- rock-salt caesium fluoride: PBEsol bulk modulus K 26 GPa; vs experimental value: bulk modulus 23.5 GPa (NaCl structure, 298 K, adiabatic)
- C15 ZrV2 [Fd-3m]: PET-MAD-S 1.6 (machine-learned potential) bulk modulus K 107 GPa; vs experimental value: bulk modulus 135.1 GPa (resonant ultrasound spectroscopy)
- Zr2NbCN2 [#156]: PBEsol bulk modulus K 278 GPa
- B2 IrAl [#221], P = 2.5 GPa: PBEsol bulk modulus K 261 GPa
- TaWMoP3 [#156]: r2SCAN bulk modulus K 229 GPa
- bcc elemental lithium: PBE bulk modulus K 14 GPa; vs experimental value: bulk modulus 11.8 GPa (bcc)
- wurtzite magnesium telluride: PBEsol bulk modulus K 36 GPa
- Ta3InC [Pm-3m]: PBEsol bulk modulus K 214 GPa
- MoRuSi [F-43m]: PBEsol bulk modulus K 229 GPa
- RhNiAl2 [P4/mmm]: PBE bulk modulus K 175 GPa
- ordered MoGe0.5Si1.5 [#99]: PET-MAD-S 1.6 (machine-learned potential) bulk modulus K 182 GPa
- SrGa2 [P6/mmm]: PBEsol bulk modulus K 47 GPa
- AgCuAl2 [#10]: PBE bulk modulus K 99 GPa
- cubic perovskite potassium metatantalate, P = 6 GPa: PBEsol bulk modulus K 230 GPa; vs experimental value: KTaO3 (Pm-3m) at ambient pressure: bulk modulus 230 GPa
- rock-salt BaSe [Fm-3m]: PET-OMAD-S (machine-learned potential) bulk modulus K 39 GPa; vs experimental value: bulk modulus 41.5 GPa
- rock-salt calcium monoselenide: PBEsol bulk modulus K 52 GPa; vs experimental value: bulk modulus 51 GPa
- HfZrCAs [#123]: SevenNet-0 (machine-learned potential) bulk modulus K 146 GPa
- ZrVN [#129]: r2SCAN bulk modulus K 232 GPa
- GaBP2 [#156]: LDA bulk modulus K 117 GPa
- TiMo2Al [#123]: PBEsol bulk modulus K 169 GPa
- ordered Sc0.5In0.5N [#115]: PBE bulk modulus K 130 GPa
- aluminium [#225]: r2SCAN bulk modulus K 93 GPa; vs experimental value: bulk modulus 70 GPa (typical value)
- BaAuAs [#194]: PBEsol bulk modulus K 60 GPa
- BaMg2 [P63/mmc]: PBEsol bulk modulus K 23 GPa
- ordered PbSe0.25S0.75 [#221]: PBEsol bulk modulus K 58 GPa
- AlB2-type YB2 [P6/mmm]: PET-OMat-S (machine-learned potential) bulk modulus K 150 GPa
- magnesium germanium nitride [#166]: PET-OMAD-S (machine-learned potential) bulk modulus K 193 GPa
- RhPtNiAl3 [#99]: PBEsol bulk modulus K 195 GPa
- TaRuSb [#216]: PET-OMAD-S (machine-learned potential) bulk modulus K 192 GPa
- wurtzite boron nitride, +0.8% isotropic strain within the (11-20) plane: PBEsol bulk modulus K 365 GPa; vs experimental value: unstrained BN (wurtzite, P63mc): bulk modulus 400 GPa (300 K)
- tungsten monophosphide [#109]: PBEsol bulk modulus K 261 GPa
- zinc-blende beryllium monosulfide, -1.5% uniaxial strain parallel to [111]: PBEsol bulk modulus K 101 GPa; vs experimental value: unstrained BeS (F-43m): bulk modulus 105 GPa